Simulation summary

Q: What does GGA-PBE give for a sheet of Bi2InSbTe6 (+1.5% biaxial strain in its plane) (remark: doubtful)?
A: The electron affinity is 4.90 eV.

Q: What does PET-OMAD-S+D3(BJ) (machine-learned potential) give for ordered In0.8Al0.2P0.4Sb0.6 in R3m?
A: The lowest optical phonon at the zone centre (negative if imaginary) is 21.25 cm⁻¹.

Q: What does B3LYP give for ordered Ba0.5Ca0.5ZrO3 in P4/mmm (with the lattice vectors of BaSrZr2O6)?
A: The computed band gap is 5.05 eV.

Task: estimate the DFT-LDA result for MoSnS4 in P-6m2.
Answer: lowest optical phonon at the zone centre (negative if imaginary) 38.29 cm⁻¹

Q: What does SevenNet-l3i5 (machine-learned potential) give for V2Ti2ZrN5 in Immm (+1% (001) biaxial strain, out-of-plane dimension fixed)?
A: The energy relative to the unstrained cell is 3.822 meV/atom and the mean in-plane stress, positive in tension is 6.063 GPa.

Task: estimate the HSE06@PBE result for h-boron nitride ([11-20] axis strained uniaxially by +1.6%).
Answer: computed smallest direct gap 4.793 eV
Experimentally, BN (hexagonal (layered), P63/mmc) has a smallest direct gap of 6.42 eV (film, 300 K, photocurrent excitation spectroscopy).

Q: What does GGA-PBE give for Mg5Hg3S4Se4 in R3m (+3% biaxial strain in the (0001) plane, other dimensions held)?
A: The energy relative to the unstrained cell is 15.32 meV/atom and the mean in-plane stress, positive in tension is 2.958 GPa.

Task: estimate the GGA-PBE result for Al5GaAs6 in Cm ([100] axis strained uniaxially by +2%).
Answer: longest distance from Ga to its first shell of neighbours 2.522 Å and mean transverse strain -0.500 %